Calculated properties

formula	space group	system	theory	remark	result	experiment
pyrochlore Lu2Ge2O7	Fd-3m	-	MACE-MPA-0 (machine-learned potential)	-	volume per atom 11.0 A^3/atom	Lu2Ge2O7 (P41212): volume = 12.57 Å³/atom (diffraction)
Hf3ZrN2	Amm2, orthorhombic	-	DFT-PBEsol	-	formation energy -1.41 eV atom⁻¹	-
YScInN3	Imm2, orthorhombic	+3.6% shear strain between [001] and [100]	DFT-PBEsol	-	strain energy E_s 3.703 meV/atom; shear stress 2.564 GPa	-
Cd3MgS2Se2	Cmm2, orthorhombic	-	r2SCAN+D3(BJ)	-	formation energy -0.98 eV atom⁻¹	-
Al3Ga2P3Sb2	R3m	-	SevenNet-l3i5 (machine-learned potential)	without LO-TO splitting	highest phonon wavenumber at q = 0 (without LO–TO splitting) 417 cm^-1	-
WMoSe2Te2	P-6m2, hexagonal	+1% biaxial strain in the (0001) plane	HSE06@PBE	doubtful: the step to a band edge, which was taken from another method's bands, may not hold here	calculated band-gap energy 0.86 eV	-
Hf2Zr3N5	C2/m, monoclinic	-	DFT-PBEsol	-	shortest center-to-vertex distance in the N coordination polyhedron 2.227 Å; maximum first-shell bond length around nitrogen 2.301 Å	-
MoTe2	-	freestanding sheet, +0.8% uniaxial strain in its plane, at right angles to a shortest lattice vector	DFT-r2SCAN	-	IP 5.09 eV	-
Ge8Se3Te5	Cm, monoclinic	+1.5% biaxial strain in the (001) plane	HSE06@PBE	-	calculated band-gap energy 0.43 eV	-
HfZrS4	-	sheet, +6% biaxial strain in its plane	DFT-PBEsol	-	strain energy E_s 71.03 meV/atom; mean in-plane 2D stress (positive = tensile) 4.509 N/m	-
Li2PdO2	Immm, orthorhombic	-	HSE06+D3(BJ)	-	calculated band-gap energy 3.10 eV	-
Sr3HfTi2O9	Cmmm	-	DFT-r2SCAN	-	volume per atom 12.6 A^3/atom	-
PbHgSSe	R3m, rhombohedral	at 3 GPa	HSE06@PBE	-	calculated band-gap energy 0.90 eV	-
SnAsSe	-	freestanding sheet	revPBE	doubtful: it includes the strain energy of another functional's geometry	formation energy -0.22 eV atom⁻¹	-
InGa2P3	I-4m2, tetragonal	-3.6% uniaxial strain along [100]	HSE06@PBE	-	calculated smallest direct gap 1.831 eV	-
B20 RuGe	P213, cubic	-	DFT-PBEsol	doubtful: the gap is so narrow that the bands may be crossed or inverted	calculated band-gap energy 0.14 eV	band gap = 0.15 eV (B20 cubic, ceramic, electrical resistivity)